Computed values

formula	symmetry	case	functional	calculated electronic band gap [eV]	measured
Al2AgPd	#123	-	HSE06	0.00	-
LaAuS3	P21/m	-	PBEsol0	2.45	-
fergusonite LaNbO4	C2/c	-0.8% uniaxial strain along [001]	WC	3.76	unstrained LaNbO4 (monoclinic fergusonite, C2/c): band gap 4.35 eV (powder, UV-vis diffuse reflectance)
CaMg5N4	C2	-	HSE06	2.11	-
W5TiTa4	#123	-	HISS+SOC	0.00	-
InAgSr	#44	-	HSE06	0.00	-
KRb3Pt2H4	P-4m2	-2.4% uniaxial strain along [100], other dimensions held	HSE06	2.83	-
B5P2As2Sb	#160	-	optB88-vdW	0.48	-
V3WN4	#25	using the WMo3N4 cell parameters	HSE06	0.00	-
In2O3	#12	-	PBE0	2.80	In2O3 (cubic, Ia-3): band gap 2.8 eV
TlYSSe	#187	ε_[0001] = -2.4%, uniaxial	LC-ωPBE	5.92	-
ZnHgCd2Se2S2	#25	-	optB88-vdW	0.30	-